Calculated properties

Task: estimate the r²SCAN result for In4Pd2Sc (P4/mmm, no. 123).
Answer: phonon-limited resistivity at 300 K along the most conductive direction (r2SCAN, with any spin-orbit correction) 22.04 micro-ohm cm

Task: estimate the r²SCAN result for BiS2Sc4(110) (Cmcm, no. 63).
Answer: surface energy per unit area 0.95 J m⁻²

Task: estimate the r²SCAN result for CuIn2Sm(116) (I4/mmm, no. 139).
Answer: electron work function 3.70 eV

Measurements on TiN (Fm-3m) find a superconducting temperature of 5.49 K.
Task: estimate the isotropic Eliashberg theory in PBEsol result for titanium nitride.
Answer: Tc (isotropic Migdal–Eliashberg) 8.6 K

Q: What does strained cells' levels (r2SCAN, without spin-orbit coupling) give for Al2InP3 (Cc, no. 9)?
A: The deformation potential Ξ of the conduction band is 2.9 eV.

Task: estimate the an optimally tuned hybrid (PBE-based, with a spin-orbit correction) result for Li2S4SiSn (I-42m, no. 121).
Answer: calculated band gap indirectness (E_dir − Eg) from the optimally tuned hybrid 0.03 eV

Q: What does r²SCAN give for MgN2Ti(10-1) (P2/c, no. 13)?
A: The surface energy per unit area is 1.21 J m⁻².

Experiment gives Bi2Se2Te (alloy, R-3m) a band gap of 0.25 eV (ARPES at 10-80 K).
Task: estimate the HSE06+D3 result for Bi2Se2Te (R3m, no. 160).
Answer: calculated band gap 0.51 eV

Task: estimate the r²SCAN result for SmNiSi3 (Cmmm) (remark: 4f levels left out).
Answer: calculated band gap 0.00 eV

Task: estimate the r²SCAN result for Ga3Y5(0001) (P63/mcm, no. 193).
Answer: surface energy per unit area 1.08 J m⁻²

Task: estimate the r2SCAN+rVV10 result for sulvanite Cu3NbSe4 (P-43m).
Answer: cell volume per atom 22.1 Å³/atom

Q: What does r²SCAN give for Ni5SnSe2 (I4/mmm)?
A: The bulk modulus B0 is 42 GPa.